Simulation summary

We ran DFT-PBE on intermetallic CoPd$_{2}$Mn in No. 8 and found that its volume is 14.1 Å³ per atom.

When Mg2GeSiN4 in Pc (-1.6% uniaxial strain along [100]) is calculated with DFT-PBEsol, the longest distance from N to its first shell of neighbours is 2.101 Å and the mean transverse strain is 0.370 %.

When titanium platinum palladium silicide (Ti$_{2}$PtPdSi$_{4}$) in No. 6 is calculated with DFT-PBE, the volume is 15.0 Å³ per atom.

When yttrium aluminum oxide (Y$_{3}$AlO$_{6}$) in No. 8 is calculated with DFT-PBEsol, the mean electron mass is 0.49 electron masses.

We ran DFT (r2SCAN) on In$_{2}$Ga$_{2}$PSb$_{3}$ in No. 160 (cell parameters taken from In$_{2}$Ga$_{2}$AsSb$_{3}$) and found that its density of states within about 0.2 eV of the Fermi level is 0.071 states/eV per atom.

When Zn$_{2}$SSe in No. 160 (P = 3 GPa) is calculated with DFT-PBE, the mean electron mass is 0.14 electron masses.

We ran DFT-PBEsol on intermetallic MoTaW$_{2}$ in No. 123 (cell parameters taken from TiTaW$_{2}$) and found that its calculated band gap is 0.00 eV.

In the lab, S (Fddd) shows a volume of 25.76 Å³/atom (298 K, diffraction). We ran PBE+D3(BJ) on sulfur (S) in No. 152 and found that its volume is 23.1 Å³ per atom.

We ran SCAN on CsCl-type CaPd in Pm-3m and found that its volume is 21.3 Å³ per atom.

When LuVIn in Fmm2 (+1.5% biaxial strain in the (010) plane, other dimensions held) is calculated with DFT-PBEsol, the density of states within about 0.4 eV of the Fermi level is 0.710 states/eV per atom, the largest spin moment on one atom is 2.163 μB, the energy relative to the unstrained cell is 5.497 meV/atom and the mean in-plane stress, positive in tension is 2.650 GPa.

We ran PET-OMAD-S+D3(BJ) (machine-learned potential) on Al4GaInN6 in Cm (+0.8% biaxial strain in the (100) plane) and found that its volume is 11.3 Å³ per atom.

When cadmium metastannate (CdSnO$_{3}$) in No. 155 (ε$_{biax}$ = -3% in the (0001) plane) is calculated with PBE+D3(BJ) (remark: doubtful: the gap is so narrow that the bands may be inverted), the mean electron mass is 0.13 electron masses.

When VCo2Al in Fm-3m is calculated with MACE-MPA-0 (machine-learned potential), the lowest optical phonon at the zone centre (negative if imaginary) is 195.2 cm⁻¹.

When MgCd$_{2}$S$_{2}$Se in No. 156 (P = 2 GPa) is calculated with DFT (LDA), the calculated band gap is 0.97 eV.

When cubic potassium hexabromostannate in No. 225 is calculated with hybrid DFT (HSE06), the calculated smallest direct gap is 2.143 eV.

We ran hybrid DFT (HSE06) on copper zinc indium selenide (CuZn$_{2}$InSe$_{4}$) in No. 121 (P = 2 GPa) and found that its calculated smallest direct gap is 1.405 eV.

We ran PBE+U on neodymium manganese copper oxide (NdMn$_{4}$Cu$_{3}$O$_{12}$) in No. 204 and found that its energy of formation is -1.84 eV per atom.

In experiments on CdTe (F-43m), the volume is 34.01 Å³/atom (diffraction). We ran r²SCAN+SOC on wurtzite cadmium telluride and found that its volume is 35.3 Å³ per atom.

We ran HSEsol on KLaZr2O6 in Fm-3m and found that its calculated band gap is 4.19 eV.

When a nanosheet of BiSbSTe$_{2}$ (in-plane strain: +4.5%, biaxial) is calculated with DFT-PBE (remark: doubtful), the electron affinity is 4.99 eV.

When a nanosheet of antimony(III) telluride (Sb$_{2}$Te$_{3}$) (in-plane strain: +3%, biaxial) is calculated with HSEsol, the calculated band gap is 0.71 eV.

We ran hybrid DFT (HSE06) on Al$_{2}$BP$_{3}$ in No. 156 and found that its calculated smallest direct gap is 2.095 eV.

We ran optB88-vdW on intermetallic NbW$_{2}$Al in No. 225 and found that its energy of formation is 0.14 eV per atom.

We ran DFT-PBEsol on gold indium oxide (AuInO$_{2}$) in No. 194 (uniaxially strained by -2.4% along [11-20]) (remark: doubtful) and found that its density of states within about 0.2 eV of the Fermi level is 0.070 states/eV per atom.

When platinum palladium nickel silicide (PtPd$_{2}$Ni$_{5}$Si$_{8}$) in No. 6 (ε$_{biax}$ = -3% in the (100) plane) is calculated with PET-OMat-S (machine-learned potential), the volume is 13.0 Å³ per atom.

We ran DFT-PBEsol on Hg$_{2}$Mg$_{3}$S$_{4}$Se in No. 160 (ε$_{biax}$ = +1% in the (0001) plane) and found that its energy relative to the unstrained cell is 1.249 meV/atom and its mean in-plane stress, positive in tension is 0.852 GPa.

We ran PBEsol+D3 on Sr$_{3}$Si$_{2}$Sb$_{4}$ in No. 15 and found that its calculated band gap is 0.56 eV.

Measurements on unstrained Si (diamond, Fd-3m) find a hole mass of 0.5 m_e (298 K). When 2H-silicon (ε$_{biax}$ = +1% in the (10-10) plane) is calculated with DFT-PBE, the hole mass (harmonic mean over directions) is 0.257 m_e, the energy relative to the unstrained cell is 2.592 meV/atom and the mean in-plane stress, positive in tension is 2.013 GPa.

Experiment gives NbTe4 (P4/mcc) a volume of 27.67 Å³/atom (diffraction). We ran DFT-PBEsol on niobium tetratelluride (NbTe$_{4}$) in No. 124 and found that its volume is 28.6 Å³ per atom.

When intermetallic Co$_{2}$NiPtCu$_{4}$ in No. 99 is calculated with DFT-PBE, the lattice constant a is 2.628 Å, the lattice constant c is 14.12 Å, the density is 10.66 g/cm³ and the mean distance to the nearest neighbour is 2.530 Å.

We ran GW (G0W0 from PBE) on Cd$_{2}$SSe in No. 115 and found that its calculated band gap is 1.44 eV.

When Hf3SnO8 in P-4m2 is calculated with MACE-MPA-0 (machine-learned potential), the volume is 11.4 Å³ per atom.